lithium vanadium telluride (Li3VTe4) in P-43m by rev-vdW-DF2 => bulk modulus 10 GPa
calcium arsenide (CaAs2) in P21/m by DFT-PBEsol => bulk modulus 50 GPa
magnesium yttrium tin nitride (MgY2SnN4) in I-42m by DFT-PBEsol => bulk modulus 115 GPa
barium strontium nickel silicide (BaSrNi2Si2) in P4mm by DFT (r2SCAN) => bulk modulus 28 GPa
BAl6P6As in R3m by PET-MAD-S 1.6 (machine-learned potential) => bulk modulus 84 GPa
hafnium germanate in I41/amd by MACE-MPA-0+D3(BJ) (machine-learned potential) => bulk modulus 210 GPa; vs experimental value: HfGeO4 (I41/a): bulk modulus 242 GPa (high-pressure angle-dispersive powder X-ray diffraction)
Ag2CuPS4 in I-4 by DFT-PBEsol => bulk modulus 76 GPa
intermetallic MnFe2In in Fm-3m by PET-OMat-S (machine-learned potential) (remark: not the ground state) => bulk modulus 200 GPa
BaCaCu4Si4N2 in Cmmm by DFT-PBEsol => bulk modulus 110 GPa
NbAg2Au2 in Cm by hybrid DFT (HSE06) => bulk modulus 144 GPa
intermetallic SrIr5 in P6/mmm by PET-OMat-S (machine-learned potential) => bulk modulus 181 GPa
CsRb2NbSe3Te in Cm by DFT-PBEsol => bulk modulus 13 GPa
Sc2OSeF2 in R-3m by DFT-PBEsol => bulk modulus 130 GPa
intermetallic TiPdCoGa in F-43m by HSE12s (remark: doubtful: the cell is unstable against strain in DFT) => bulk modulus 160 GPa
TiNb2Sb in Ama2 by PET-OMat-S (machine-learned potential) => bulk modulus 140 GPa
intermetallic CaLaAuGa in F-43m by HSEsol => bulk modulus 60 GPa